When rock-salt TaC is calculated with r2SCANh, the volume is 11.0 Å³ per atom. As measured, it has a volume of 11.04 Å³/atom (diffraction).

When NiNb2O6 (Pbcn) is calculated with PBE+D3 (remark: D3 may have made this false), the volume is 11.1 Å³ per atom. In the lab, it shows a volume of 11.16 Å³/atom (diffraction).

We ran revPBE on CoTiO3 (R-3) and found that its lattice constant a is 5.103 Å and its lattice constant c is 14.115 Å. In the lab, it shows a = 5.066, c = 13.918 Å (ilmenite type, 298 K, X-ray diffraction).

When alpha-KHF2 is calculated with BLYP, the volume is 14.6 Å³ per atom. Experimentally, it has a volume of 13.68 Å³/atom (diffraction).

When bixbyite-type Tl2O3 is calculated with rev-vdW-DF2, the lattice constant a is 10.695 Å. In the lab, it shows a = 10.59 Å (D5_3 (bixbyite type), diffraction).

When NdVO4 (I41/amd) is calculated with DFT-PBE, the volume is 14.8 Å³ per atom. In experiments on it, the volume is 14.39 Å³/atom (diffraction).

When hexagonal Laves phase YOs2 is calculated with MS2, the volume is 17.6 Å³ per atom.

We ran DFT-PBEsol on BaAl4Se7 (Pc) and found that its volume is 25.9 Å³ per atom. When it is measured, the volume is 25.32 Å³/atom (93 K, diffraction).

When NiAs-type PtSn is calculated with r2SCAN+D4, the volume is 20.1 Å³ per atom. In the lab, PtSn (P63/mmc) shows a volume of 19.81 Å³/atom (diffraction).

We ran revPBE on calcite-type FeBO3 and found that its highest phonon at Γ with LO-TO splitting is 1238 cm⁻¹.

We ran revTPSS on rutile GeO2 (P42/mnm) and found that its formation energy is -1.71 eV per atom. Experimentally, GeO2 (P42/mnm) has a formation enthalpy of -580.1 kJ/mol, or -2.004 eV/atom (298.15 K).

When BaMnO3 (P63mc) is calculated with HSE06+D3, the volume is 13.2 Å³ per atom. Experimentally, BaMnO3 (P63/mmc) has a volume of 13.03 Å³/atom (diffraction).

We ran RPBE on CsCl-type CsI (Pm-3m) and found that its longitudinal speed of sound is 1.69 km/s, its transverse speed of sound is 0.889 km/s and its Debye temperature is 70.1 K. In experiments on it, the longitudinal speed of sound is 2.212 km/s (CsCl structure, polycrystal, derived from elastic constants and density, VRH average), the transverse speed of sound is 1.276 km/s (CsCl type, 286 K, Hill average from single-crystal constants, ultrasonic pulse) and the Debye temperature is 128 K (CsCl structure, 0 K, calorimetric, low-temperature limit, low-temperature specific heat).

We ran SCAN on Sr2CdGe2OS6 (P-421m) and found that its formation energy is -1.39 eV per atom.

We ran DFT-r2SCAN on LiFePO4 (Pnma) and found that its cohesive energy is 5.22 eV per atom.

When zinc-blende BeTe is calculated with HSEsol, the formation energy is -0.50 eV per atom.

We ran BEEF-vdW on ReCl3 (R-3m) and found that its formation energy is -0.77 eV per atom. In the lab, it shows a formation enthalpy of -264 kJ/mol (298 K).

We ran r2SCAN with its own U and V on MnGeAs2 (I-42d) (single point on the r2SCAN geometry) and found that its spin moment of Mn is 4.43 μB.

When rock-salt KF is calculated with revPBE, the isotropic shear modulus is 14.3 GPa, the isotropic Young's modulus is 35.6 GPa, the isotropic Poisson's ratio is 0.245, the elastic constant C11 is 44.4 GPa, the elastic constant C12 is 12.7 GPa and the elastic constant C13 is 12.7 GPa. In experiments on KF (Fm-3m), the shear modulus is 16.7 GPa (rock salt, 295 K, Hill average of single-crystal constants, ultrasonic pulse), the Young's modulus is 41 GPa, the Poisson's ratio is 0.27 (rock salt, 298 K, Hill average of single-crystal constants, ultrasonic pulse), the C11 is 65.8 GPa (rock salt, single crystal) and the C12 is 15.2 GPa (single crystal, 300 K).

When Na2SO3 (P-3) is calculated with revTPSS, the lattice constant a is 5.503 Å and the lattice constant c is 6.159 Å. Experimentally, it has a = 5.44, c = 6.13 Å (G3_2).

When C15 NbCr2 (Fd-3m) is calculated with HSE06+D3, the formation energy is 0.61 eV per atom. As measured, it has a formation enthalpy of -0.03006 eV/atom (drop solution calorimetry).

When Cs (Fm-3m) is calculated with r2SCAN+rVV10, the volume is 118.4 Å³ per atom. Measurements on Cs (Im-3m) find a volume of 111.66 Å³/atom (78 K, diffraction).

We ran BEEF-vdW on YAl2 (Fd-3m) and found that its lattice constant a is 7.862 Å. In the lab, YAl2 (Fd-3m) shows a = 7.863 Å (powder XRD).

We ran r2SCANh on tetragonal TlInSe2 (I4/mcm) and found that its elastic constant C33 is 82.9 GPa, its elastic constant C44 is 11.8 GPa and its elastic constant C66 is 11.2 GPa. Measurements on it find a C33 of 83.54 GPa (single crystal, ultrasonic pulse-echo overlap), a C44 of 11.88 GPa (single crystal, ultrasonic pulse-echo overlap) and a C66 of 11.24 GPa (single crystal, ultrasonic pulse-echo overlap).